formula  symmetry  case  observed  functional  remark  volume [Å³/atom]
BaCu2  Cmmm, #65  -  -  SevenNet-0 (machine-learned potential)  -  26
AlCoNbNi  F-43m, #216  [111] axis strained uniaxially by -1%  -  DFT (PBEsol)  -  13
Ir3Si  I4/mcm  -  -  DFT (r2SCAN)  -  14
C2N2TaTi3  I4/mmm, #139  -  -  rev-vdW-DF2  -  10
InNbO4  P2/c  at 2 GPa  InNbO4 (P2/c) at ambient pressure: volume = 11.96 Å³/atom (diffraction)  DFT (r2SCAN)  -  12
Ag2Cu2MgSr  P-3m1, #164  -  -  HSE12s  -  22
Ag2ZnGeTe4  I-4  -  -  DFT (LDA)  -  29
CdPb4S3Se2  I4mm, #107  +1.5% isotropic strain within the (110) plane  -  DFT (PBEsol)  -  26
RbAg3TeSe  P3m1  -  -  DFT (r2SCAN)  -  34
F6K3Zn  P-1, #2  +3% isotropic strain within the (001) plane  -  DFT (PBEsol)  -  16
Bi2O2Te  I4/mmm  -1.6% biaxial strain in the (110) plane  -  DFT (PBEsol)  -  19
In3NaP2Te2  P-4m2, #115  -1% isotropic strain within the (001) plane  -  HISS  -  31
Cu2HgSe4Si  I-42m, #121  -4.5% isotropic strain within the (001) plane  -  hybrid DFT (HSE06)  -  22
ordered Ga0.5Al1.5NSb  P3m1, #156  -  -  DFT (PBEsol)  doubtful: it relaxed to a cell whose proportions differ from the given one's by over 8%  17
Co  R-3m  -  Co (Fm-3m): volume = 11.13 Å³/atom (diffraction)  PET-OMat-S (machine-learned potential)  -  11
CNbSnV  P-3m1, #164  -  -  r2SCAN+SOC  -  15
Heusler GeMnRh2  Fm-3m, #225  -  -  DFT (r2SCAN)  -  14
ordered HfSeTe0.5S0.5  Pm, #6  -  -  rVV10  -  27
CuMg2Pt3  P-3m1, #164  -  -  HSEsol  -  15
coloradoite (mercury telluride)  -  -  volume = 33.85 Å³/atom (diffraction)  PET-OMat-S (machine-learned potential)  -  37
CuF6PdRb2  Fm-3m, #225  -  -  DFT (r2SCAN)  -  15
PtGe2 (platinum digermanide)  Pnnm, #58  [001] axis strained uniaxially by +3.6%  unstrained PtGe2 (Pnnm): volume = 17.39 Å³/atom (diffraction)  DFT (r2SCAN)  -  18
In3Ga2PAs4  Imm2  -  -  r2SCAN+SOC  -  26
La4O12Si2Y  Cm, #8  -  -  DFT (r2SCAN)  -  14